DFT results

Experimentally, unstrained Ge3N4 (Fd-3m) has a refractive index of 2.4 (Brillouin scattering combined with laser ultrasonics).
Task: estimate the HSE06+BSE result for gamma-germanium nitride (Fd-3m) (-1.6% biaxial strain in the (110) plane).
Answer: optical reflectance for 589 nm light 18.93 % and real part of the complex refractive index at 589 nm 2.541

Task: estimate the optB86b-vdW result for InZnSr6 (Cmmm).
Answer: DOS within ~0.2 eV of EF 0.881 states/eV per atom

Q: What does PET-OMAD-S (machine-learned potential) give for Sc5Ge3 (P63/mcm) (+3% biaxial strain in the (0001) plane, other dimensions held)?
A: The E_strain is 24.11 meV/atom and the mean biaxial stress (tension positive) is 6.111 GPa.

Task: estimate the HSE06 hybrid DFT result for Zr4SnC2Se (P-6m2).
Answer: atomic volume 17.1 Å3/atom

Q: What does optPBE-vdW give for In5Co4Mn (P4/mmm)?
A: The DOS within ~0.2 eV of EF is 0.614 states/eV per atom, the spin polarization near the Fermi level is -2.17 % and the max. atomic spin moment ms is 2.992 μB.

Q: What does M06-SX give for hexagonal sodium carbonate (-1.5% biaxial strain in the (0001) plane)?
A: The calculated direct band gap is 5.245 eV.

Task: estimate the PET-OMat-S (machine-learned potential) result for Al2Ni3Co3Nb4 (Pm).
Answer: atomic volume 13.4 Å3/atom

Task: estimate the PET-OMat-S (machine-learned potential) result for Bi2NiPdLa2 (P-6m2).
Answer: atomic volume 26.2 Å3/atom

As measured, La2Si2O7 (phase not stated) has a refractive index of 1.762 (at 589 nm, greatest principal value).
Task: estimate the r2SCAN meta-GGA result for H-type lanthanum disilicate.
Answer: minimum optical phonon frequency ω_min at the Γ point (imaginary modes negative) 50.22 1/cm, direction-averaged optical dielectric constant 3.455 and directionally averaged long-wavelength refractive index 1.859

Q: What does r2SCAN meta-GGA give for Sc2InN (R-3m) (-1% uniaxial strain along [0001])?
A: The DOS within ~0.2 eV of EF is 0.494 states/eV per atom, the mean Fermi velocity ⟨vF⟩ is 4.738 10⁵ m/s, the E_strain is 1.211 meV/atom and the uniaxial stress (tension positive) is -2.015 GPa.

Task: estimate the HSE06 hybrid DFT result for AgRbCsSb (P2_1/m).
Answer: calculated bandgap 1.75 eV

Task: estimate the SCAN result for NaLaTi2O6 (P4/mmm) (remark: doubtful: it includes the strain energy of another functional's geometry).
Answer: ΔEf -3.41 eV/atom

Task: estimate the BEEF-vdW result for Sn2GeSi (R3m) (remark: doubtful: it includes the strain energy of another functional's geometry).
Answer: ΔEf 0.15 eV/atom

Task: estimate the r²SCAN+rVV10 result for Ta2NiCo6Si2 (P3m1).
Answer: calculated bandgap 0.00 eV

When ZnS (F-43m) is measured, the static permittivity is 8.32 (experimental value quoted from earlier work).
Task: estimate the r2SCAN meta-GGA result for 15R-ZnS (R3m).
Answer: static k value 8.5

Q: What does optB88-vdW give for Fe6CN2 (P-31m) (at 20 GPa)?
A: The DOS within ~0.2 eV of EF is 1.092 states/eV per atom, the spin polarization near the Fermi level is -34.55 % and the max. atomic spin moment ms is 1.052 μB.